Computed values

With LDA, we obtain for Al4PAs3 (space group Pm) (remark: doubtful) an electron band mass of 0.31 m₀.

With PBEsol, we obtain for MgPbSn2Te4 (space group P2/m) a formation energy of -0.42 eV atom⁻¹.

Calculations on pyrite-type PdSe2 (external pressure of 8 GPa) with PBEsol yield a cell volume per atom of 18.1 Å3/atom. In experiments on PdSe2 (Pbca) at ambient pressure, the volume is 21.20 Å³/atom (diffraction).

Calculations on VPt (space group P4/mmm) (ε_biax = +2% in the (001) plane) with r2SCAN yield a perpendicular strain ε⊥ along the (001) normal of -1.410 %.

With HSE06, we obtain for TiAl (space group P2_1/m) a near-Fermi-level density of states (DOS, window half-width ≈ 0.2 eV) of 0.566 states/eV per atom.

With SCAN, we obtain for Fe2AlGaGe2 (space group P4mm) (remark: doubtful: it includes the strain energy of another functional's geometry) a ΔH_mix relative to FeAlGe (P4/nmm) and FeGaGe (P4/nmm) of -1.150 meV/atom.

Calculations on InGa3As4 (space group Pmm2) (-0.5% biaxial strain in the (010) plane) with HISS yield a calculated Eg^dir of 1.463 eV, an E_strained − E_unstrained of 0.604 meV/atom and an average of the two in-plane principal stresses (tension taken as positive) of -0.825 GPa. In the lab, In0.25Ga0.75As (alloy, F-43m) shows a band gap of 1.18 eV (film, strained on GaAs, optical measurement).

Calculations on Ti3TaAl2N2 (space group P3m1) with PBEsol yield a cell volume per atom of 13.1 Å3/atom.

Calculations on HfRuBr6 (space group P-31m) with rVV10 yield a cell volume per atom of 28.7 Å3/atom.

With GAM, we obtain for ZrTaNb4N6 (space group P-6m2) a formation energy of -0.55 eV atom⁻¹.

Calculations on Ru3Zn2Si (space group Cmmm) with r²SCAN+rVV10 yield a cell volume per atom of 12.9 Å3/atom.

With optB86b-vdW, we obtain for LiC2HO2 (space group P-1) (under uniaxial strain of +3% in the [100] direction, other dimensions fixed) a calculated Eg^dir of 3.316 eV.

With HSE06, we obtain for ReIr3 (space group P6_3/mmc) (remark: without LO-TO splitting) a top zone-centre optical mode of 194 cm⁻¹.

With optPBE-vdW, we obtain for Hf2ScCu3Al6 (space group C2/m) a formation energy of -0.37 eV atom⁻¹.

Calculations on LaNi4Ag (space group F-43m) with PET-OMat-S (machine-learned potential) yield a cell volume per atom of 15.1 Å3/atom.

With HSE06+BSE, we obtain for MgZnC2N4 (space group R-3m) (1:1 superlattice) an Eb (lowest direct exciton) of 0.782 eV and a n_BSE(589 nm) of 2.024.

Calculations on LaScNi2Sn2 (space group P-3m1) ([11-20]–[0001] shear strain: +1.5%) with HISS yield a near-Fermi-level density of states (DOS, window half-width ≈ 0.2 eV) of 0.296 states/eV per atom, an E_strained − E_unstrained of 0.719 meV/atom and a shear stress σs of 0.753 GPa.

With r²SCAN+rVV10, we obtain for MnGaGe (space group P4/nmm) (ε_[100] = -2.4%, uniaxial) a near-Fermi-level density of states (DOS, window half-width ≈ 0.2 eV) of 0.503 states/eV per atom, a spin polarization near the Fermi level of 2.95 %, a maximum local spin moment of 3.040 μB and a uniaxial tensile stress (negative in compression) of -1.981 GPa. In the lab, unstrained MnGaGe (Cu2Sb type, P4/nmm) shows an ordered moment of 1.66 μB (for Mn, M(I) site).

Calculations on Sr5CaAg4Li2 (space group C2/m) with PBEsol yield a bulk modulus of 26 GPa.

With PBEsol, we obtain for TiRu4Al3 (space group P4/mmm) a cell volume per atom of 13.4 Å3/atom.

Calculations on Ru3Ge2 (space group P-3m1) with GAM yield a near-Fermi-level density of states (DOS, window half-width ≈ 0.2 eV) of 1.295 states/eV per atom.

With HSE06, we obtain for Ge5S2SeTe2 (space group C2/m) a calculated bandgap energy of 0.44 eV.

With LDA, we obtain for ZrNi2Si2 (space group Fmmm) a cell volume per atom of 13.0 Å3/atom. In experiments on ZrNi2Si2 (I4/mmm), the volume is 13.61 Å³/atom (diffraction).

With r2SCAN, we obtain for ZrTiMoPd (space group F-43m) (using the ZrTiMoCu cell parameters) a λe-ph of 0.119 and an electron mean free path (EMFP) at room temperature of 16.05 nm.

Calculations on Ag4S3O3 (space group P1) (ε_biax = -2% in the (100) plane) with PBEsol (remark: doubtful: the gap is so narrow that the bands may be crossed or inverted) yield a calculated bandgap energy of 0.14 eV.

Calculations on Ga4AlAs3Sb2 (space group R3m) with PET-OMAD-S+D3(BJ) (machine-learned potential) yield a cell volume per atom of 24.2 Å3/atom.

With MACE-MPA-0 (machine-learned potential), we obtain for ordered Na1.5Li0.5Te (space group P-4m2) a cell volume per atom of 30.3 Å3/atom.

Calculations on Sn4Pb2SiC (space group I-4) with SG4 yield a near-Fermi-level density of states (DOS, window half-width ≈ 0.4 eV) of 0.227 states/eV per atom and a ΔH_mix relative to Sn2PbSi (I-42d) and Sn2PbC (I-42d) of 0.296 meV/atom.

With PET-OMAD-S (machine-learned potential), we obtain for GeTiO4 (space group P2/c) a cell volume per atom of 9.7 Å3/atom.

With PBEsol+SOC, we obtain for LuAu2Si2 (space group I4/mmm) a near-Fermi-level density of states (DOS, window half-width ≈ 0.2 eV) of 0.227 states/eV per atom.

With r2SCAN, we obtain for RbO2Cl (space group Cmcm) (using the KO2Cl cell parameters) an avg. NN distance rNN of 1.882 Å and a mean bond length between the Rb site and its 8 nearest neighbours of 2.912 Å.

Calculations on Ac4N2S3 (space group C2/m) with HSE06 yield a lowest q = 0 optical phonon frequency ν_opt (minus sign if imaginary) of 62.46 cm⁻¹.